Computed values

| Compound | Space group | System | expt. | Method | Result |
|---|---|---|---|---|---|
| Zn3Hg4Se2Te5 | R3m | +2.4% biaxial strain in the (11-20) plane | - | DFT-PBEsol | E(ε) − E(0) 8.102 meV/atom; mean in-plane stress σ∥ (positive = tensile) 1.823 GPa |
| 3R beta-CuCNS | R3m | -1% uniaxial strain along [11-20] | unstrained CuCNS (beta, hexagonal (rhombohedral), R3m): band gap 3.6 eV (powder, UV-visible absorption) | optPBE-vdW | calculated energy gap 2.24 eV |
| Sc4HfTaCo6 | I4/mmm | - | - | hybrid DFT (HSE06) | electronic density of states near the Fermi level (within about 0.4 eV) 0.325 states/eV per atom; spin polarization near the Fermi level 35.84 %; maximum local spin moment 1.581 Bohr magnetons |
| In3CuAs2Se2 | P-4m2 | - | - | DFT (r2SCAN) | single-crystal elastic constant C44 33.96 GPa; ν_VRH 0.309; longitudinal wave speed cL in a polycrystal 4.037 km s⁻¹; vt (polycrystal) 2.123 km s⁻¹; Debye characteristic temperature from elastic data 236.9 K |